DFT results

A neutral Si-on-Fe antisite in ScFe4Si2 (P42/mnm) (28-atom cell) was studied in DFT (PBEsol) (remark: doubtful), where its mean outward relaxation of the nearest neighbours around the defect equals 0.022 Å and its largest displacement of a host atom equals 0.199 Å.
Within HSE06 hybrid DFT, Co_{Al} in AlNi2O4 (I41/amd) (1-in-4 replacement) (remark: doubtful: the cell isn't fully relaxed) is found to have a density of states within about 0.4 eV of the Fermi energy of 0.075 states/eV per atom, a spin polarization near the Fermi level of 99.58 %, a total magnetization of the cell of 14 μB and a largest on-site spin moment of 2.555 μB.
P_{Se} (site 2 of 5) in Al4Ga4Te3Se5 (P3m1) (1-in-20 replacement) was studied in rVV10 (remark: doubtful: the moment doesn't fit the electron count, so bands are partly filled on this k-mesh), where its total magnetization of the cell equals 0.556 μB and its largest on-site spin moment equals 0.078 μB.
Within MACE-MPA-0 (machine-learned potential), Zn3Sr (R-3m) (remark: without LO-TO splitting) is found to have a highest-frequency Γ mode without LO–TO splitting of 167 cm-1.
The (100) surface of Rb2AgNbS4 (Fddd) (5.8 Å film) was studied in HSE06 hybrid DFT (remark: doubtful: it includes the strain energy of another functional's geometry), where its surface energy σ equals 0.88 J m⁻².
Sc7Y3(010) surface (C2/m) (9.4 Å slab) was studied in DFT-LDA, where its work function φ equals 2.97 eV.
Within HSE06 hybrid DFT, Zn2ZrSc(110) surface (P4/mmm) (4.6 Å slab) is found to have a work function φ of 3.60 eV.
The (110) surface of PtGaAl4 (I41/amd) (8.4 Å film) was studied in PET-OMat-S (machine-learned potential), where its surface energy σ equals 1.10 J m⁻².
Within r2SCAN meta-GGA, Cd_{Li} in CuLi2O2 (C2/m) (1-in-12 replacement) is found to have a substitution energy E_sub of 3.20 eV.
Within HSE06 hybrid DFT, N substituting for O (2-fold site) in BaFe2B2O7 (R32) (1 in 28) (remark: not the ground state; doubtful) is found to have a theoretical largest energy gap near the Fermi level of 1.841 eV, a theoretical HOMO-LUMO energy gap ΔEHL of 1.841 eV, a total magnetization of the cell of 35 μB and a largest on-site spin moment of 4.178 μB.
AsS (C2/m) was studied in r²SCAN+D3(BJ) (remark: doubtful: it relaxed to a cell whose proportions differ from the given one's by over 8%), where its density of states within about 0.4 eV of the Fermi energy equals 0.040 states/eV per atom.
Within DFT (PBEsol), the (110) surface of Sr2MgAu (P4/mmm) (16.1 Å film) is found to have a density of states within about 0.2 eV of the Fermi energy of 0.768 states/eV per atom.
A (110) film of Sc5GeS4 (about 12 Å thick ({210} on the underlying cubic axes), with Lu for the outermost Sc) was studied in r2SCAN meta-GGA, where its density of states within about 0.2 eV of the Fermi energy equals 0.457 states/eV per atom.
A 2D sheet of MoW4S7Se3 (Cm) (N = 2 layers) was studied in HSEsol+SOC, where its theoretical smallest direct gap equals 1.742 eV.
Within DFT (PBEsol), Mo_{Ta} in VTaN (P3m1) (1-in-9 replacement) is found to have a substitution energy E_sub of 0.89 eV.
Within r2SCAN meta-GGA, Ru_{Mn} in PtMn3 (Pm-3m) (16.7% Ru substitution) (remark: doubtful: the cells may be in different spin or electronic states, so their differences needn't come from the stated change) is found to have a total magnetization of the cell of 17.26 μB.
Bi2Te2Se(010) surface (P21/m) (4.3 Å slab) was studied in HSE12s, where its ionisation energy equals 5.68 eV.
Au3Pt(11-20) surface (P-6m2) (8.4 Å slab) was studied in HISS, where its theoretical E_gap equals 0.00 eV.
AuPtCa4(101) surface (P4/mmm) (12.1 Å slab) was studied in vdW-DF-C09, where its density of states within about 0.2 eV of the Fermi energy equals 0.358 states/eV per atom.
Ru_{Al} (site 1 of 3) in Al5W (P6322) (1-in-40 replacement) was studied in r2SCAN meta-GGA, where its density of states within about 0.4 eV of the Fermi energy equals 0.281 states/eV per atom.
MnCoGe (P63/mmc) was studied in r2SCAN meta-GGA, where its density of states within about 0.4 eV of the Fermi energy equals 0.467 states/eV per atom, its spin polarization near the Fermi level equals -8.01 % and its largest on-site spin moment equals 3.657 μB. Experiment gives MnCoGe (P63/mmc) an ordered moment of 2.4 μB (hexagonal Ni2In-type, for Mn, NMR).
Within r²SCAN+rVV10, Co_{Cr} in Cr2Ti (Fd-3m) (25% Co substitution) is found to have a density of states within about 0.4 eV of the Fermi energy of 1.065 states/eV per atom.
Within rev-vdW-DF2, AgPd5Si (P4/mmm) is found to have a density of states within about 0.4 eV of the Fermi energy of 0.556 states/eV per atom.
Ba4GeBr4(010) surface (C2/m) (9.5 Å slab) was studied in HISS+SOC, where its theoretical smallest direct gap equals 0.813 eV.